Simulation summary

formula & space group & case & theory & remark & result & experimental value \\
\hline
ordered W0.25Mo0.75S1.75Se0.25 & P3m1, #156 & -4.5% [1-100] uniaxial strain & PBE+D3(BJ) & - & average Poisson strain 0.865 % & - \\
ordered Sn0.5Ge0.5 & I-4m2, #119 & (110) in-plane biaxial strain of +0.5% & DFT-PBE & - & lattice parameter a 5.560 Å; unit cell dimension c 3.096 Å; crystallographic density D_x 6.639 g/cm^3; ⟨d_NN⟩ 2.886 Å; minimum distance from Ge to its nearest neighbors 2.886 Å; longest Ge bond length in the first coordination shell 3.096 Å & - \\
WSbBr & P-6m2 & - & MACE-MPA-0 (machine-learned potential) & doubtful: it includes the strain energy of another functional's geometry & ΔH_f 0.29 eV atom⁻¹ & - \\
AgZn & R-3m, #166 & - & DFT-r2SCAN & - & average volume per atom 15.8 Å^3/atom & AgZn (Pm-3m): volume 15.72 Å³/atom (diffraction) \\
B2NP & Amm2 & at 1 GPa & r2SCAN+D4 & - & average volume per atom 12.2 Å^3/atom & - \\
LaMnPS & P4/nmm, #129 & under an applied pressure of 12 GPa & PW91 & - & magnetization M 0.42 μB per atom & - \\
SnSi3C4 & P3m1 & - & DFT-PBE & - & G_VRH 144.0 GPa; VRH-averaged elastic modulus E 341.9 GPa; elastic constant C11 389.4 GPa; elastic constant C12 91.67 GPa; elastic constant C13 55.16 GPa & - \\
VNbN2 & P63/mmc, #194 & - & PET-OMat-S (machine-learned potential) & - & ΔH_f -1.04 eV atom⁻¹ & - \\
WSTe & P-3m1, #164 & - & SevenNet-0+D3(BJ) (machine-learned potential) & - & average volume per atom 20.3 Å^3/atom & - \\
B2Al3P4As & R3m & - & B3LYP & - & theoretical minimum vertical band gap 1.979 eV & - \\
MgCoO2 & Pmn21, #31 & - & PBEsol+U & not the ground state & theoretical VBM–CBM gap 1.20 eV & - \\
Ba3ZrHf2O9 & P-3m1 & - & MACE-MPA-0 (machine-learned potential) & - & G_VRH 92.86 GPa; VRH-averaged elastic modulus E 232.5 GPa; elastic constant C11 276.5 GPa; elastic constant C12 92.39 GPa; elastic constant C13 99.06 GPa; elastic constant C33 269.6 GPa & - \\
ZrSiC2 & P-4m2 & - & LAK & - & theoretical VBM–CBM gap 0.00 eV & - \\
ordered Y3Sc0.5In0.5N4 & R-3m, #166 & (10-10) in-plane biaxial strain of -2% & DFT-PBEsol & - & average volume per atom 13.3 Å^3/atom & - \\
ZrNbCN & P4mm, #99 & -3% [001] uniaxial strain & DFT-PBE & - & lattice parameter a 3.235 Å; unit cell dimension c 17.63 Å; crystallographic density D_x 7.567 g/cm^3; ⟨d_NN⟩ 2.190 Å; minimum distance from Nb to its nearest neighbors 2.158 Å; longest Nb bond length in the first coordination shell 2.288 Å & - \\
SnSi5Ge6 & Pm, #6 & - & GFN1-xTB (tight binding) & - & theoretical VBM–CBM gap 0.30 eV & - \\